Calculated properties

Compound  Space group  measured  Method  Bulk modulus [GPa]
C₁₁H₁₀ClNO₂S  No. 2  -  r2SCAN+rVV10  12
Y₈Ge₃Te₄Se  No. 166  -  r2SCAN+rVV10  69
Sr₃Au₂In₄  No. 12  -  r2SCAN meta-GGA  46
ZrAu₂Zn  No. 59  -  r2SCAN meta-GGA  142
HfTiPdCu  No. 99  -  r2SCAN meta-GGA  148
Ba₃MgSn₂  No. 72  -  r2SCAN meta-GGA  22
MnZn6  R-3m  -  r2SCAN meta-GGA  86
Ca₂YSe₃  No. 71  -  r2SCAN+rVV10  64
C₁₄H₁₁LiO₄  No. 2  -  r2SCAN+rVV10  13
BaYIn₂  No. 123  -  r2SCAN meta-GGA  39
MgIr3B2  P6/mmm  -  r2SCAN meta-GGA  256
Y₃Ir₃Zn  No. 63  -  r2SCAN meta-GGA  124
V₇(PO₄)₆  No. 2  -  r2SCAN+U  128
V₅FeSi₂  No. 115  -  r2SCAN meta-GGA  194
Ca₆PdIn₅  No. 71  -  r2SCAN meta-GGA  41
Er₂Sn₂O₇ pyrochlore  -  bulk modulus = 193.5 GPa (powder, ultrasonic resonance)  r2SCAN meta-GGA  193
ZrMn2  P63/mmc  bulk modulus = 150 GPa (powder, high-pressure X-ray diffraction)  r2SCAN meta-GGA  85
BaCaCo₂Fe₂O₇  No. 1  -  r2SCAN+U  102
Sr₂ScPt₄Ge₃  No. 115  -  r2SCAN meta-GGA  107
Na₄Mn₂(P₂O₇)F₆  No. 13  -  r2SCAN+U  54
bloedite-type Na₂Fe(SO₄)₂·4H₂O  -  -  r2SCAN+U  37
Ba₃MgU₂O₉  No. 164  -  r2SCAN+U  118
V4SnC2Se  P-6m2  -  r2SCAN meta-GGA  154
Hf₃AuN  No. 221  -  r2SCAN meta-GGA  187